Computed values

YTaRu4Sn2 [I41/amd, #141]
functional: hybrid DFT (HSE06)
theoretical E_gap: 0.5 eV

Sb2TeS2 [Pnma, #62], (100) facet
functional: r2SCAN+D4
IP: 5.4 eV

Al4Ge3O12 [Pnma, #62]
functional: hybrid DFT (HSE06)
net magnetization: 0.0 μ_B/atom

NaGeVO5 [P21/c, #14], (11-1) facet
functional: r2SCAN+rVV10
surface energy γ: 0.8 J/m^2

CaSnO3 [Pnma, #62]
functional: hybrid DFT (HSE06)
theoretical E_gap: 4.2 eV
experimental value: band gap 4.6 eV (powder, diffuse reflectance)

chalcopyrite BeGeAs2
functional: r2SCAN with the gap of HSE06, with independent particles
film extinction coefficient at 365 nm: 1.22
index of refraction of the film at 365 nm: 3.84

Be4AlAsSe4 [Cmc21, #36]
functional: hybrid DFT (HSE06)
average volume per atom: 18 A^3/atom

NdAsSe [Pnma]
functional: DFT (r2SCAN)
shear modulus G: 49 GPa
Young modulus: 121 GPa